Si$_{8}$TaZr$_{3}$ (C222) by MS2 -> density of states within about 0.4 eV of the Fermi level 0.242 states/eV per atom
Co2PdNiP2 (P-62m) by LDA -> density of states within about 0.4 eV of the Fermi level 0.579 states/eV per atom
O$_{7}$RuSr$_{3}$Zr (I4mm) by r²SCAN -> density of states within about 0.4 eV of the Fermi level 0.179 states/eV per atom, spin polarisation near the Fermi level -84.69 %, largest spin moment on one atom 1.224 μB
Ga$_{6}$Ir$_{6}$Mg (P6/mmm), pressure: 4 GPa by GGA-PBEsol -> density of states within about 0.4 eV of the Fermi level 0.615 states/eV per atom
Co$_{2}$HfSi$_{2}$Ti (P2$_{1}$/m), using the TiVCo$_{2}$Si$_{2}$ cell parameters by GGA-PBEsol -> density of states within about 0.4 eV of the Fermi level 0.700 states/eV per atom
Na2Mn2PAs (P4mm), spins ferromagnetic by r²SCAN -> density of states within about 0.4 eV of the Fermi level 0.532 states/eV per atom, spin polarisation near the Fermi level -15.69 %, largest spin moment on one atom 2.298 μB
NbO$_{8}$TiV$_{2}$ (C2/m), (010) in-plane biaxial strain of +1%, no out-of-plane cell relaxation by GGA-PBE -> density of states within about 0.4 eV of the Fermi level 0.474 states/eV per atom, spin polarisation near the Fermi level 91.74 %, largest spin moment on one atom 1.101 μB, energy relative to the unstrained cell 2.803 meV/atom, mean in-plane stress, positive in tension 4.120 GPa
Se$_{3}$W (P6/mmm) by PW91 -> density of states within about 0.4 eV of the Fermi level 0.741 states/eV per atom
Ga$_{2}$Mo (P6$_{3}$/mmc) by PW91 -> density of states within about 0.4 eV of the Fermi level 0.697 states/eV per atom
Co$_{2}$CuO$_{2}$S$_{2}$ (Imma), +0.5% uniaxial strain parallel to [001] by GGA-PBEsol (remark: doubtful) -> density of states within about 0.4 eV of the Fermi level 0.562 states/eV per atom
As$_{2}$Ga$_{3}$In$_{3}$N$_{4}$ (P3m1), +0.75% uniaxial strain parallel to [0001] by GGA-PBEsol -> density of states within about 0.4 eV of the Fermi level 0.172 states/eV per atom, energy relative to the unstrained cell 0.459 meV/atom, uniaxial stress, positive in tension 1.153 GPa
TiCrN2 (R-3m) by LDA -> density of states within about 0.4 eV of the Fermi level 0.546 states/eV per atom, spin polarisation near the Fermi level 12.98 %, largest spin moment on one atom 2.009 μB
Al$_{2}$O$_{9}$Sc$_{3}$Ti (P4/mmm) by LDA (remark: doubtful) -> density of states within about 0.4 eV of the Fermi level 0.217 states/eV per atom
C14 Laves phase TiFe2 (P63/mmc) by r²SCAN (remark: doubtful) -> density of states within about 0.4 eV of the Fermi level 0.634 states/eV per atom, spin polarisation near the Fermi level -15.04 %, largest spin moment on one atom 2.497 μB; vs experiment: ordered moment = 1.4 μB (for Fe, the largest, on the 6h site, at 4 K)
Hf$_{3}$Se$_{7}$TaTe (P3m1), -3% uniaxial strain parallel to [0001] by rVV10 -> density of states within about 0.4 eV of the Fermi level 0.295 states/eV per atom, energy relative to the unstrained cell 3.522 meV/atom, uniaxial stress, positive in tension -1.541 GPa
Hf5ZrN6 (P-6m2), -3% biaxial strain in the (0001) plane by LDA (VWN) -> density of states within about 0.4 eV of the Fermi level 0.284 states/eV per atom